Simulation summary

Q: What does DFT (r2SCAN) give for BNi4Si in P4/nbm, no. 125?
A: The density is 7.76 g/cc, the energy relative to competing phases is 106 meV per atom, the E_coh is 5.23 eV atom⁻¹ and the total density of states (TDOS) at EF is 0.49 per eV per atom.

Q: What does hybrid DFT (HSE06) give for GeSnTe5Zn3 in R3m, no. 160?
A: The theoretical VBM–CBM gap is 1.31 eV.

Q: What does r2SCAN+rVV10 give for the (10-11) surface of SnO in P31c?
A: The surface energy per unit area is 0.56 J/m^2.

Q: What does HSE06 with spin-orbit coupling where it matters, at 300 K give for MgO6Sn2W in R3, no. 146?
A: The density of states effective mass of holes calculated with the HSE06 hybrid functional is 0.48 m₀.

Q: What does hybrid DFT (HSE06) give for B3O12PaTa2 in C2/c, no. 15?
A: The theoretical VBM–CBM gap is 3.98 eV.

Q: What does r2SCAN, quasi-harmonic to first order give for AlMgNi2 in Fm-3m, no. 225?
A: The mean linear thermal expansion coefficient at 300 K from r2SCAN is 13.2 10⁻⁶/K, the average linear thermal expansion coefficient from 300 to 1000 K calculated with r2SCAN is 14.4 10⁻⁶/K, the r2SCAN-calculated mean Grüneisen constant at 300 K is 1.76 and the αV BT (300 K, r²SCAN) is 5.25 MPa/K.

Task: estimate the DFT (r2SCAN) result for Ag6Cd3S3Sb4Se9 in P1, no. 1.
Answer: magnetic moment 0.00 Bohr magnetons per atom

Q: What does DFT (r2SCAN) give for F13Li7Mg3O3Sr3 in P4/nmm, no. 129?
A: The K0 is 84 GPa.

Task: estimate the r2SCAN+U result for O6RhSr2V in I4/m, no. 87.
Answer: density 6.08 g/cc and energy relative to competing phases 84 meV per atom

Q: What does r2SCAN+rVV10 give for NF3·HF in Cm (no spin)?
A: The density is 2.06 g/cc and the E_coh is 2.67 eV atom⁻¹.

Task: estimate the DFT (r2SCAN) result for a (112) slab of AgHgPd2 in I4/mmm, no. 139.
Answer: WF 4.68 eV

Q: What does DFT (r2SCAN) give for MoN in P-6m2, no. 187?
A: The shear modulus is 218 GPa and the elastic modulus (E) is 547 GPa.
Experimentally, MoN (P63mc) has a shear modulus of 190 GPa (ultrasonic sound velocities).

Task: estimate the r2SCAN+rVV10 result for Ag7SeTl in P4/nmm, no. 129.
Answer: formation energy from the elements -0.09 eV atom⁻¹

Task: estimate the DFT (r2SCAN) result for Bi2O7Y2 in P21, no. 4.
Answer: density 7.34 g/cc, energy relative to competing phases 76 meV per atom and E_coh 5.29 eV atom⁻¹

Task: estimate the DFT (r2SCAN) result for SnTe in R3m.
Answer: average volume per atom 32.9 A^3/atom
Measurements on SnTe (Fm-3m) find a volume of 31.45 Å³/atom (diffraction).

Task: estimate the DFT (r2SCAN) result for CoLaSn in P4/nmm, no. 129.
Answer: K0 61 GPa

Task: estimate the DFT (r2SCAN) result for HfMg2N4Ti in R-3m, no. 166.
Answer: theoretical direct gap Eg^dir 1.70 eV

Task: estimate the r2SCAN+rVV10 result for AgBaN in P42/mmc, no. 131.
Answer: average volume per atom 21.9 A^3/atom

Q: What does strained cells' levels (r2SCAN, without spin-orbit coupling) give for Ba2Se2Te2Zr in Pbam, no. 55 (temperature: 900, bands: hse06, carriers: electrons, doping: 19)?
A: The deformation potential Ξ of the conduction band is 2.0 eV.

Q: What does Boltzmann equation in PET-MAD, on a structure that the potential relaxed and DFT didn't give for AuSi2Sb3 in Imm2 (temperature: 300)?
A: The average κL at 300 K (MLIP, BTE) is 2.39 W m-1 K-1, the phonon thermal conductivity in the direction of highest conductivity at 300 K from Boltzmann transport calculations with an ML potential is 2.76 W m-1 K-1, the smallest eigenvalue of κ_lat (ML potential, phonon BTE, T = 300 K) is 2.11 W m-1 K-1, the ratio of maximum to minimum directional lattice thermal conductivity at 300 K from the Boltzmann transport equation with a machine learning interatomic potential is 1.31, the average isotopically pure lattice thermal conductivity at 300 K (BTE, machine-learning potential) is 2.42 W m-1 K-1 and the mode-averaged relative phonon linewidth ⟨Γ/ω⟩ (MLFF + BTE, 300 K) is 2.25 %.

Task: estimate the r2SCAN+U result for AlV3O6F2 in Pmma.
Answer: K0 160 GPa

Q: What does r2SCAN+rVV10 give for a (001) slab of As7PSn6 in C2, no. 5?
A: The surface energy per unit area is 0.64 J/m^2.

Task: estimate the r2SCAN+U result for Ag2AuCu9O6 in P-3m1, no. 164.
Answer: shear modulus 7 GPa and elastic modulus (E) 20 GPa

Task: estimate the hybrid DFT (HSE06) result for LiDy4Al2TaO12 in P-1 (remark: 4f levels left out).
Answer: theoretical direct gap Eg^dir 5.75 eV